DFT results

[SevenNet-l3i5 (machine-learned potential)] Al2ZnSc3 in No. 123 (remark: doubtful: it relaxed to a cell whose proportions differ from the given one's by over 8%; without LO-TO splitting): ω_max(Γ) = 275 cm^-1
[r2SCAN+rVV10] Pt2Te2Se3S5 in No. 1: bulk modulus = 36 GPa
[r2SCAN] Cu2Ag3Co in No. 156: ΔHf = 0.2 eV/atom
[r2SCAN] FeCoPtNi in I-4m2, (100) surface, 7.3 Å film: average nearest-neighbor distance ⟨dNN⟩ = 2.485 Å, slab thickness between the outermost nuclei = 5.532 Å, minimum distance between any two atoms = 2.429 Å
[r2SCAN] Zn3SSe2 in No. 9, (010) face, 5.9 Å thick: EA = 3.4 eV
[PBEsol] Al2PtSr in No. 166, (11-20) face, 4.3 Å thick: N(E) within ~0.2 eV of EF = 0.588 states/eV per atom
[r2SCAN] Hg2Cd2MgTe5 in No. 44: ΔHf = -0.5 eV/atom
[DD-RSH-CAM] GaInN2 in No. 115, In_Ga^{0} defect, periodic cell with 32 atoms: theoretical widest band gap in the vicinity of the Fermi level = 1.432 eV, theoretical E_LUMO − E_HOMO = 1.432 eV [experiment: In0.5Ga0.5N (alloy, wurtzite, P63mc): band gap 1.75 eV (film, 295 K, optical absorption)]
[LDA (VWN)] PbTl2HgBr4 in No. 12: theoretical band-gap energy = 1.8 eV
[Stillinger-Weber (force field)] Cd7ZnS8 in No. 8: mean atomic volume = 24 A^3/atom
[HSE06] CoPd2Pt2Ni4 in Imm2: theoretical band-gap energy = 0.0 eV
[r2SCAN] InCuAgMg in No. 216, (110) face, 4.6 Å thick: theoretical band-gap energy = 0.0 eV
[MS-PBEl] BiInAuNi3 in No. 156 (remark: doubtful: it includes the strain energy of another functional's geometry): ΔHf = 0.1 eV/atom
[PBEsol] AlScTe3 in No. 148: bulk modulus = 40 GPa
[r2SCAN] Zr4C2SbAs in No. 187, Zn_As defect, site fraction 1/4: substitution energy = 2.4 eV
[r2SCAN] Bi2PtNiO8 in No. 10, Zr_Bi defect, site fraction 1/4: a = 4.639 Å, lattice constant b = 6.574 Å, lattice constant c = 4.673 Å, mean distance between the dopant and its 6 nearest neighbours = 2.097 Å, relative change in volume per atom = -1.698 %
[rev-vdW-DF2] OsZrAs in No. 189: N(E) within ~0.2 eV of EF = 0.623 states/eV per atom
[r2SCAN] Tl3Sr in No. 221, (111) face, 16.9 Å thick (remark: doubtful: the cells may differ in a second way, such as a distortion that only some of them made, so their differences needn't come from the stated change): electron work function = 3.1 eV
[HSE06] Cs2SCl4Br2 in No. 139, (101) face, 11.9 Å thick: theoretical band-gap energy = 2.9 eV
[PBEsol] Cu5RuTi6 in No. 35: ΔHf = -0.2 eV/atom
[PBEsol] VMoW2O8, (010)-oriented film, approximately 10 Å thick, indexed in the unit cell of the ordered structure (remark: doubtful): electron work function = 5.0 eV
[r2SCAN+D3(BJ)] Sc2S3 in P-3m1, sheet, 2 layers: effective mass of electrons = 0.82 m_e
[HISS] Y5Ru4Ni in P4/mmm, (110) surface, 4.8 Å film (remark: doubtful: it includes the strain energy of another functional's geometry): γ_surf = 1.6 J m-2
[MS2] NiCl2 in No. 186: hole eff. mass (directional harmonic avg.) = 1.184 m_e, largest atomic spin magnetic moment = 1.596 μ_B [experiment: NiCl2 (CdCl2 type, R-3m): ordered moment 2.11 μB (for Ni)]
[PBEsol+DMFT] Pd2RuO6 in No. 162: largest lasting magnetic moment of any d shell in the paramagnetic regime = 1.669 μ_B, maximum instantaneous local moment of a d shell = 2.075 μ_B
[PBEsol] TaTi2 in No. 11, Nb_Ti defect (site 1 of 8), site fraction 1/32: substitution energy = 0.0 eV
[BEEF-vdW] FeGa5 in I4/mcm, Pt substituting for Fe, 1 in 8 (remark: doubtful: it includes the strain energy of another functional's geometry): substitution energy = -1.2 eV
[HSE06] Zn2AuCa in No. 63, (001) face, 10.2 Å thick (remark: doubtful: it includes the strain energy of another functional's geometry): γ_surf = 0.9 J m-2
[HSE06] hexagonal TaSi2: N(E) within ~0.4 eV of EF = 0.239 states/eV per atom, VRH shear modulus G = 159.4 GPa, Hill Young's modulus EH = 378.4 GPa, elastic constant C11 = 390.2 GPa, elastic constant C12 = 84.28 GPa, elastic constant C13 = 91.87 GPa [experiment: shear modulus 151 GPa (295 K, resonant ultrasound spectroscopy), Young's modulus 359 GPa (295 K, resonant ultrasound spectroscopy), C11 375.3 GPa (resonant ultrasound spectroscopy), C12 78.4 GPa (resonant ultrasound spectroscopy), C13 90.1 GPa (resonant ultrasound spectroscopy)]
[MACE-MPA-0 (machine-learned potential)] Zn11CoMg in No. 2, V_Zn^{0} defect (next to 2 Co and 8 Zn), supercell size: 26 atoms, reference: pure elements: formation energy E_f = 0.6 eV
[HSE06] SnGe5Si2 in No. 38, As_Si defect, site fraction 1/8 (remark: doubtful): substitution energy = 0.5 eV
[PBEsol] Zr2Ge, (100)-oriented film, approximately 10 Å thick, with Sc on the outermost Zr sites: N(E) within ~0.2 eV of EF = 1.097 states/eV per atom